DFT results

KLaZr2O6 in Pmm2 was studied in PBE (remark: doubtful), where its effective mass of electrons equals 0.73 m₀.
ordered Zr$_{0.2}$Ti$_{0.8}$N in I4/m (+1.2% uniaxial deformation along [100]) was studied in PBE, where its N(E) within ~0.2 eV of E$_{F}$ equals 0.442 states/eV per atom, its E(ε) − E(0) equals 2.018 meV atom⁻¹ and its tension-positive uniaxial stress equals 5.330 GPa.
ordered In$_{0.5}$Ga$_{0.5}$As in R$\bar{3}$m was studied in vdW-DF-cx, where its ΔE$_{f}$ equals -0.06 eV atom⁻¹.
CdSn$_{5}$O$_{6}$ in Pm was studied in HSE06, where its calculated E$_{g}$ equals 1.59 eV.
Ge$_{4}$ScBi$_{3}$Te$_{10}$ in Pm was studied in r²SCAN, where its calculated lowest direct band-gap energy E$_{dir}$ equals 0.526 eV.
NaBiO2 in P63/mmc was studied in LDA, where its mean atomic volume equals 18.5 Å³ per atom. As measured, NaBiO2 (C2/c) has a volume of 15.60 Å³/atom (diffraction).
LiHZnP$_{2}$O$_{7}$ in P$\bar{1}$ was studied in PBE, where its mass density equals 3.197 g/cm^3, its average distance from each atom to its closest neighbor equals 1.534 angstrom, its cell parameter a equals 6.414 angstrom, its b-axis lattice constant equals 6.421 angstrom, its c-axis length equals 6.862 angstrom and its mean distance between the lithium site and the 9 closest atoms equals 2.477 angstrom.
Within optB88-vdW, cubic perovskite barium metatitanate (+0.75% biaxial strain parallel to (001)) is found to have an effective mass of electrons of 0.60 m₀. In the lab, BaTiO3 (P4mm) shows an electron mass of 6.5 m_e (n-type).